hexagonal MnPtGa
functional: DFT-LDA
cell volume per atom: 13.7 Å³ per atom
measured: volume 15.08 Å³/atom (diffraction)

chromium(III) sulfate (R-3, #148)
functional: r2SCAN+D3
remark: D3 may have made this false
ΔE_f: -1.75 eV per atom
measured: formation enthalpy -2950 kJ/mol (hexagonal, 298 K)

1T-TiTe2 (P-3m1)
functional: HSE06 hybrid DFT
lattice constant a: 3.772 Å
unit-cell edge length c: 7.134 Å
measured: a = 3.767, c = 6.492 Å (single crystal)

gillespite (BaFeSi4O10)
functional: MS2
second-order elastic constant C33: 94.0 GPa
second-order elastic constant C44: 17.2 GPa
second-order elastic constant C66: 43.6 GPa

γ-copper(I) iodide (F-43m, #216)
functional: MS2
remark: without LO-TO splitting
highest phonon wavenumber at q = 0 (without LO–TO splitting): 134 cm⁻¹
measured: highest zone-centre phonon 133 cm⁻¹ (single crystal, 80 K, Raman)

Tl2Cu2SnS4 (Ibam, #72)
functional: r2SCAN meta-GGA
cell volume per atom: 23.1 Å³ per atom
measured: volume 22.58 Å³/atom (175 K, diffraction)

CdCl2-type ferrous chloride
functional: AM05
remark: it relaxed far from the starting structure
lattice constant a: 3.447 Å
unit-cell edge length c: 26.885 Å
measured: a = 3.593, c = 17.58 Å (lawrencite, rhombohedral)

Ba4B11O20F (Cmc21)
functional: r2SCAN+D4
ΔE_f: -2.92 eV per atom

LuN (Fm-3m)
functional: vdW-DF2
ΔE_f: -1.83 eV per atom
measured: formation enthalpy -72.2 kcal/mol, or -1.57 eV/atom (NaCl type)

PbHfO3 (Pbam)
functional: r2SCAN+D3
theoretical energy band gap: 3.20 eV
measured: band gap 3.4 eV (perovskite, optical measurement)

β-sodium disulfide (P6_3/mmc, #194)
functional: r2SCAN meta-GGA
lattice constant a: 4.469 Å
unit-cell edge length c: 10.222 Å
measured: a = 4.494, c = 10.228 Å (β, Li2O2 type, X-ray diffraction)

rock-salt ytterbium monoselenide
functional: r2SCANh
lattice constant a: 5.889 Å
measured: a = 5.93 Å

NaCl-type ytterbium monosulfide
functional: SCAN
second-order elastic constant C33: 191 GPa
second-order elastic constant C44: 40.6 GPa
second-order elastic constant C66: 40.6 GPa

rutile MgF2 (P42/mnm), on the r2SCAN structure
functional: r2SCAN's gap plus its shift to 300 K, by r2SCAN's harmonic phonons, and in part a learned potential's expansion of a structure that it relaxed and DFT didn't
theoretical energy band gap: 7.00 eV
measured: band gap 12.2 eV

triiron silicide (Fm-3m, #225)
functional: HSE06 hybrid DFT
T_Debye: 493 K
measured: Debye temperature 437 K (calorimetric)

rock-salt europium sulfide
functional: LAK
local spin moment on Eu: 6.84 μB

praseodymium scandate (Pnma, #62)
functional: PBE0
remark: 4f levels left out
theoretical energy band gap: 6.86 eV
measured: band gap 4.74 eV

SrMgSnSe4 (Fdd2, #43)
functional: rVV10
cell volume per atom: 29.7 Å³ per atom
measured: volume 28.47 Å³/atom (293 K, diffraction)

lithium nickel phosphate (Pnma, #62)
functional: HSEsol
remark: in its own antiferromagnetic order
magnetic moment: 0.00 Bohr magnetons per atom

PbBiO2Cl (Cmcm)
functional: PBE+D3
cell volume per atom: 19.6 Å³ per atom
measured: volume 19.49 Å³/atom (diffraction)

L10 FePt (P4/mmm)
functional: optB86b-vdW
lattice constant a: 2.736 Å
unit-cell edge length c: 3.648 Å
measured: a = 2.722, c = 3.7 Å

K3Nb2AsSe11 (Cc), on the r2SCAN+rVV10 structure
functional: LC-ωPBE
theoretical E_g (direct): 6.58 eV

Cs2Ba3(P2O7)2 (P212121)
functional: r2SCAN meta-GGA
cohesive energy: 5.47 eV per atom

indium niobate (P2/c, #13)
functional: rVV10
B_0: 161 GPa
measured: bulk modulus 179 GPa (powder, synchrotron X-ray diffraction under pressure)

CeS (Fm-3m)
functional: PET-OMat, Reuss's bound at 300 K, on a structure that the potential relaxed and DFT didn't
B_0: 70 GPa
measured: bulk modulus 82 GPa (powder, isothermal, static compression)

NaCl-type rubidium iodide
functional: BEEF-vdW
shear modulus (isotropic average): 5.23 GPa
isotropic Young's modulus: 13.3 GPa
polycrystalline Poisson's ratio ν: 0.273
second-order elastic constant C11: 23.8 GPa
second-order elastic constant C12: 2.8 GPa
second-order elastic constant C13: 2.8 GPa
measured: shear modulus 5 GPa, Young's modulus 13.04 GPa (NaCl structure, polycrystal, 298 K, Voigt-Reuss-Hill average of single-crystal constants, from single-crystal elastic constants), Poisson's ratio 0.31 (polycrystal, 298 K), C11 25.6 GPa (single crystal, 298 K, adiabatic), C12 3.6 GPa (NaCl structure, single crystal, 4.2 K, adiabatic)

rock-salt TmAs (Fm-3m)
functional: vdW-DF2
lattice constant a: 5.880 Å
measured: a = 5.711 Å (NaCl type)

iseite (Mn2Mo3O8)
functional: PBE0
lattice constant a: 5.761 Å
unit-cell edge length c: 10.325 Å
measured: a = 5.801, c = 10.273 Å (298 K, X-ray powder diffraction)

lanthanum oxytelluride (I4/mmm, #139), structure relaxed at the r²SCAN level
functional: r2SCAN with independent particles and HSE06's gap, where absorption reaches 1 per μm
remark: by direct transitions alone, 0.28 eV above the indirect gap
theoretical opt. band gap: 3.06 eV

orthorhombic germanium selenide
functional: OFR2
ΔE_f: -0.19 eV per atom
measured: formation enthalpy -0.26066 eV/atom (298.15 K)

Pd2Ga (Pnma, #62)
functional: revTPSS
ΔE_f: -0.70 eV per atom
measured: formation enthalpy -193 kJ/mol, or -0.667 eV per atom (give or take 0.021, by high-temperature direct synthesis calorimetry)

BaSm2ZnO5 (Pnma, #62)
functional: RPBE
lattice constant a: 12.771 Å
cell parameter along the b axis: 5.902 Å
unit-cell edge length c: 7.364 Å
measured: a = 12.588, b = 5.812, c = 7.205 Å (diffraction, on the paper's own axes)